Computed values

Formula; Symmetry; System; Method; Remark; Result; measured
ordered Sn0.25Ge0.125Si0.625; No. 35; -; GGA-PBEsol; -; incompressibility 73 GPa; -
ordered PbGe0.5Sn0.5; No. 25; under 3 GPa pressure; optB88-vdW; -; density of electronic states g(E) within roughly 0.2 eV on either side of the Fermi level 0.238 states/eV per atom; -
GaAsS4; No. 82; -; AM05; -; mean atomic volume 24.5 Å³ per atom; -
Zn2HfO4; No. 12; -; MACE-MPA-0 (machine-learned potential); -; "G_Hill 41.57 GPa; isotropic Young's modulus in the Voigt–Reuss–Hill (VRH) scheme 112.1 GPa; VRH Poisson's ratio 0.348; polycrystalline longitudinal sound velocity 5.154 km/s; v_t (polycrystal) 2.488 km/s; elastic Debye temperature θ_D 352.4 K"; -
ordered HgS0.2Se0.4Te0.4; No. 160; -; r²SCAN; -; wavenumber of the lowest-lying optical phonon at the Brillouin zone centre (negative if imaginary) 13.84 cm⁻¹; -
Sr2NF; No. 166; -; PET-MAD-S 1.6 (machine-learned potential); without LO-TO splitting; highest optical phonon frequency at Γ 428 cm⁻¹; -
wolframite-type NiMoO4; -; under biaxial strain of -1% in the (010) plane; HSE; not the ground state; wavenumber of the lowest-lying optical phonon at the Brillouin zone centre (negative if imaginary) 105.0 cm⁻¹; -
SrNiTeO6; P312; +2.4% biaxial strain in the (0001) plane; HSE; -; theoretical VBM–CBM gap 3.01 eV; -
Cs4ZnP2; R-3m; -; mBJ; -; m_h* (harmonic average over directions) 1.676 m₀; -
Pb4CdS5; No. 166; -; HSE; -; "a 4.146 Å; lattice parameter c 50.80 Å; crystal density 7.256 g cm⁻³; nearest-neighbor distance averaged over all atoms 2.914 Å"; -
Sr4Cl3FAt4; No. 121; -; PET-MAD-S 1.6+D3(BJ) (machine-learned potential); -; wavenumber of the lowest-lying optical phonon at the Brillouin zone centre (negative if imaginary) 34.06 cm⁻¹; -
Li3Tl2Br5; C2/m; +1% biaxial strain in the (001) plane, other dimensions held; r²SCAN; -; static relative permittivity 17.4; -
NaZnSH; No. 166; -; GGA-PBEsol; -; enthalpy of formation -0.64 eV/atom; -
Ba4Nb2O9; No. 176; -; r²SCAN; -; mean atomic volume 17.7 Å³ per atom; -
HfSn2GeO8; No. 65; -; PET-OMAD-S (machine-learned potential); -; incompressibility 202 GPa; -
ordered CdS0.2Te0.8; No. 160; -; LDA; -; enthalpy of formation -0.40 eV/atom; -
ordered InAs0.6Sb0.4; No. 160; -; HISS; -; theoretical direct band gap 0.153 eV; InAs0.6Sb0.4 (random alloy without CuPt ordering, F-43m): band gap 0.12 eV (film, 13 K, photoluminescence)
TiSi3C4; No. 156; +1.6% [0001] uniaxial strain; GGA-PBEsol; without LO-TO splitting; highest optical phonon frequency at Γ 832 cm⁻¹; -
LuGa2N3; No. 44; -; SevenNet-0+D3(BJ) (machine-learned potential); -; wavenumber of the lowest-lying optical phonon at the Brillouin zone centre (negative if imaginary) 109.2 cm⁻¹; -
Pb3Zr2SnO9; No. 156; -; mBEEF; doubtful: it includes the strain energy of another functional's geometry; enthalpy of formation -2.33 eV/atom; -
ordered ZnS0.6Te0.4; No. 160; -; GAM; -; mean atomic volume 24.8 Å³ per atom; -
LaSbO4; No. 88; -; r²SCAN+D3(BJ); -; enthalpy of formation -2.57 eV/atom; -
Au4GeBi2S; No. 121; using the In4GeBi2S cell parameters; SevenNet-l3i5 (machine-learned potential); without LO-TO splitting; highest optical phonon frequency at Γ 262 cm⁻¹; -
Mg7Sb; No. 187; -; GGA-PBEsol; -; enthalpy of formation -0.08 eV/atom; -
ordered CuZn0.5Cd0.5VO4; No. 12; under biaxial strain of +3% in the (001) plane; r²SCAN; -; theoretical VBM–CBM gap 1.33 eV; -
ordered CaGa1.5Al0.5; No. 8; -; r²SCAN; -; theoretical VBM–CBM gap 0.00 eV; -
LiAg3TiSe3S; R3m; -; r²SCAN; -; "crystal density 4.788 g cm⁻³; nearest-neighbor distance averaged over all atoms 2.474 Å; a 8.591 Å; lattice parameter c 10.54 Å; mean bond length at the Se site for 5-fold coordination 2.635 Å; mean bond length at the S site for 5-fold coordination 2.498 Å"; -
SnPt2S4Se2; No. 156; -1.5% [1-100] uniaxial strain; HSE06+D3(BJ); -; "theoretical direct band gap 1.482 eV; E(ε) − E(0) 2.172 meV per atom; uniaxial stress (tension positive) -2.376 GPa"; -
ZnGaAlO4; No. 82; -; GGA-PBEsol; -; theoretical VBM–CBM gap 2.61 eV; -
ScAuZn2; No. 139; using the ScIrZn2 cell parameters; r²SCAN; -; "density of electronic states g(E) within roughly 0.2 eV on either side of the Fermi level 0.426 states/eV per atom; average v_F 4.883 10⁵ m/s; Drude ħω_p (rms average over x, y and z) 4.638 eV; in-plane Drude plasma frequency 4.561 eV; c-axis Drude plasma frequency 4.790 eV; directionally averaged resistivity–mean free path product 13.84 10⁻¹⁶ Ω m²"; -
AlRuGa; No. 63; -; HSEsol; doubtful; theoretical direct band gap 0.789 eV; -
SnGe5N8; F-43m; +1.6% biaxial strain in the (001) plane, other dimensions held; LDA; -; "E(ε) − E(0) 7.929 meV per atom; average of the two in-plane principal stresses (tension taken as positive) 7.547 GPa"; -